DFT results

K5Cu4O9 (space group Immm) / DFT (r2SCAN) / net moment 0.00 μB per atom
BaZnGe (space group Pnma) / DFT (r2SCAN) / density 6.07 g/cm³ / energy above competing phases 80 meV/atom / cohesive energy 2.98 eV/atom / states at Fermi level 0.02 per eV per atom
ScZnSi (space group I-4m2), non-spin-polarized / DFT (r2SCAN) / energy of formation -0.50 eV per atom
K2Mn2V9O17 (space group P1) / r2SCAN+U / energy of formation -2.40 eV per atom
layered Li2MnO3 (space group C2/m) / DFT-PBE / calculated least direct gap 1.97 eV [measured: optical gap = 2.03 eV (roughly, at an unstated temperature, from the optical absorption edge)]
LaBiFeAuO6 (space group Pc) / r2SCAN+U / net moment 0.00 μB per atom
Li2NiMn2O5 (space group Immm) / r2SCAN+U / volume 9.1 Å³ per atom
LuTi4C5 (space group R-3m) / DFT (r2SCAN) / shear modulus 157 GPa / Young's modulus 385 GPa
Fe2CoB (space group I-4) / DFT (r2SCAN) / net moment 1.59 μB per atom
Th2AsH3 (space group P-3m1) / DFT (r2SCAN) / density 9.51 g/cm³ / cohesive energy 4.43 eV/atom / states at Fermi level 0.34 per eV per atom
TlVCl3 (space group Pm-3m) / r2SCAN+U / shear modulus 23 GPa / Young's modulus 58 GPa
AgMnSeI (space group Cc) / DFT (r2SCAN) / density 5.08 g/cm³ / energy above competing phases 77 meV/atom / cohesive energy 3.02 eV/atom
MgCoGa2 (space group C2/m) / DFT (r2SCAN) / largest atomic moment 1.63 μB / magnetisation 0.00 T / size of the spin polarisation at Fermi level 0.0 % / lead of parallel spins over the best other order -25 meV per magnetic atom
Zn(OH)2 (space group Pmn21) / DFT (r2SCAN) / volume 8.7 Å³ per atom [measured: Zn(OH)2 (P212121): volume = 10.72 Å³/atom (298 K, diffraction)]
ErSF (space group P4/nmm) / hybrid DFT (HSE06) (remark: 4f levels left out) / calculated least direct gap 2.14 eV
P (space group R-3m) / optB86b-vdW / volume 16.2 Å³ per atom [measured: P (Cmce): volume = 19.03 Å³/atom (293 K, diffraction)]
NaCuCl2 (space group I-42d) / DFT-PBE / net moment 0.00 μB per atom
SiAsH (space group Pna21) / DFT (r2SCAN) / volume 16.3 Å³ per atom
LaAcAg2As4 (space group Cm) / DFT-PBEsol / density 8.08 g/cm³ / states at Fermi level 0.17 per eV per atom
antifluorite Li2Se (space group Fm-3m) / PBE with ACBN0's U's / mean U of the most electronegative anion's p shell by ACBN0 5.8 eV
LiHgVO4 (space group P-421m) / hybrid DFT (HSE06) / calculated least direct gap 4.02 eV
CoOF (space group P42/m) / r2SCAN+U / largest atomic moment 2.83 μB / magnetisation 0.00 T / lead of parallel spins over the best other order -252.7 meV per magnetic atom
BaCa4Sb4 (space group Cmce) / r2SCAN+rVV10 / volume 33.0 Å³ per atom
K7Ni2O8 (space group P1) / DFT (r2SCAN) (remark: the magnetic order is undecided) / largest atomic moment 2.05 μB / magnetisation 0.00 T / size of the spin polarisation at Fermi level 0.0 % / lead of parallel spins over the best other order -2 meV per magnetic atom